DFT results

formula	symmetry	case	theory	result	lab value
(112̄0) CdHgSSe surface	No. 156	8.5 Å thick film	GGA-PBEsol	ionisation energy 5.7 eV	-
(112̄0) AuSnBi surface	No. 156	4.2 Å thick film	GGA-PBEsol	mean nearest-neighbor separation 2.768 Å; film thickness (nucleus to nucleus) 2.173 Å; shortest interatomic contact 2.741 Å	-
(112̄0) Mg₂LaAs₂ surface	No. 164	10.9 Å thick film	r²SCAN	mean nearest-neighbor separation 2.723 Å; film thickness (nucleus to nucleus) 8.867 Å; shortest interatomic contact 2.618 Å	-
MoCrC₂	No. 164	neutral C on the Cr site (C_{Cr}) (site 2 of 2), periodic cell with 32 atoms	r²SCAN	average outward movement of the atoms coordinating the defect site 0.204 Å; maximum host-atom displacement Δr_max 0.419 Å	-
CsAgTeCl6	P312	(11-20) surface, 10.4 Å film	HSE	E_vac − E_CBM 4.2 eV	-
Sr₃MgY₃S₈	No. 166	neutral interstitial C atom (Cᵢ), periodic cell with 30 atoms	GGA-PBEsol	electronic DOS in a window of about ±0.4 eV centered on the Fermi energy 0.183 states/eV per atom	-
Rb₂NiF₅	No. 123	Cs on the Rb site (Cs_{Rb}), on 1 of 8 sublattice sites	GGA-PBEsol	electronic DOS in a window of about ±0.4 eV centered on the Fermi energy 0.206 states/eV per atom; electron spin polarization in an energy window around E_F 7.62 %; cell spin magnetic moment 0.334 μ_B; maximum atom-resolved spin moment 0.068 μ_B	-
PtTeCl2	-	neutral Te-on-Pt antisite in a sheet, 32-atom cell	HISS	computed widest band gap in the vicinity of the Fermi level 2.586 eV; computed ε(lowest unoccupied) − ε(highest occupied) 2.586 eV	-
(101̄0) Sc₄Pd₂AgIn surface	No. 166	6.8 Å thick film	N12	WF 3.2 eV	-
(112̄0) KZnP surface	No. 187	12.1 Å thick film	LDA	E_vac − E_CBM 2.7 eV	-
BaEr₂NiO₅	No. 71	-	GGA-PBEsol	volume 13 A^3/atom	volume 13.47 Å³/atom (294 K, diffraction)
Nb3Au2	I4/mmm	Ru substituting for Au, 1 in 10	GGA-PBEsol	substitution energy 0.6 eV	-
(100) Ca₃HfZr₂N₆ surface	No. 12	7.0 Å thick film	vdW-DF3-opt2	computed direct gap E_g,dir 0.748 eV	-
Mg₄IrRhSn₂	No. 187	-	GGA-PBEsol	electronic DOS in a window of about ±0.4 eV centered on the Fermi energy 0.390 states/eV per atom	-
Na₂UI₆	No. 148	nanosheet, layer count 2	r²SCAN+D3(BJ)	maximum atom-resolved spin moment 2.087 μ_B	-
Ti₃Mo₂Al₂C₃	No. 160	neutral vacant C site (Vac_{C}) (site 3 of 3), periodic cell with 40 atoms	r²SCAN	average outward movement of the atoms coordinating the defect site 0.006 Å; maximum host-atom displacement Δr_max 0.075 Å	-